Computed values

With GW (G₀W₀@PBE), we obtain for cubic ordered In$_{0.25}$Al$_{0.75}$Sb in P$\bar{4}$3m a calculated smallest direct gap of 1.417 eV.
With GFN1-xTB (tight binding), we obtain for hexagonal CuBr (cuprous bromide) in P6$_3$mc (in the CuCl lattice) a calculated smallest direct gap of 2.445 eV. As measured, unstrained CuBr (zinc blende, F-43m) has a band gap of 3.07 eV (0 K, direct).
With GGA-PBEsol, we obtain for zinc-blende ZnS in F-43m (+0.8% biaxial strain in the (001) plane) a calculated smallest direct gap of 2.027 eV. In experiments on unstrained ZnS (cubic, F-43m), the band gap is 3.8 eV (single crystal).
Calculations on alpha-quartz-type beryllium fluoride with LDA yield a calculated smallest direct gap of 8.556 eV.
With GW (G₀W₀@PBE), we obtain for cubic AlP (aluminium phosphide) in F$\bar{4}$3m (in the AlAs lattice) a calculated smallest direct gap of 3.203 eV. Experimentally, unstrained AlP (zincblende, F-43m) has a smallest direct gap of 3.62 eV (298 K).
Calculations on rutile zinc difluoride (at 3 GPa) with AM05 yield a calculated smallest direct gap of 3.623 eV. As measured, ZnF2 (P42/mnm) at ambient pressure has a band gap of 7.0 eV.
Calculations on rock-salt lead sulphide ((001) biaxial strain, ε = +1.5%) with GGA-PBEsol yield a calculated smallest direct gap of 0.289 eV. When unstrained PbS (rocksalt, Fm-3m) is measured, the smallest direct gap is 0.41 eV (300 K).
With HSEsol, we obtain for zinc-blende ZnTe a calculated smallest direct gap of 2.121 eV. Measurements on it find a band gap of 2.39 eV (2 K).
With PBE0@PBE, we obtain for hexagonal lanthanum(III) oxide in P$\bar{3}$m1 (-1.2% [0001] uniaxial strain) a calculated smallest direct gap of 6.563 eV. In experiments on La2O3 (C-form, Ia-3), the optical gap is 5.6 eV (film, onset of strong absorption, UV absorption edge).
With LDA, we obtain for cubic barium fluoride a calculated smallest direct gap of 6.934 eV. As measured, it has a smallest direct gap of 11.0 eV (fluorite, single crystal, Γ15-Γ1 interband transition, above exciton peak, reflection spectra).
Calculations on 2H-silicon carbide ((0001) biaxial strain, ε = +1%) with GGA-PBE yield a calculated smallest direct gap of 3.834 eV. When unstrained SiC (3C, F-43m) is measured, the smallest direct gap is 6.0 eV (298 K).
Calculations on cristobalite-type boron phosphate ((110) biaxial strain, ε = +1%) with HSE06@PBE yield a calculated smallest direct gap of 9.655 eV.
Calculations on epsilon-iron monosilicide (at 4.5 GPa) with GGA-PBEsol (remark: doubtful: the gap is so narrow that the bands may be crossed or inverted) yield a calculated smallest direct gap of 0.151 eV. In experiments on FeSi (cubic FeSi (B20), P213) at ambient pressure, the smallest direct gap is 0.07 eV (single crystal, 7 K, spectroscopic ellipsometry).
With LDA, we obtain for rock-salt lithium bromide in Fm$\bar{3}$m a calculated smallest direct gap of 4.868 eV. When it is measured, the band gap is 7.6 eV.
With GW (G₀W₀@PBEsol), we obtain for wurtzite boron nitride (at 10 GPa) a calculated smallest direct gap of 10.41 eV. As measured, BN (hexagonal (h-BN), P63/mmc) has a smallest direct gap of 6.4 eV (film, 300 K, photocurrent spectroscopy).
With LDA, we obtain for cubic NbCoSn in F$\bar{4}$3m a calculated smallest direct gap of 1.302 eV.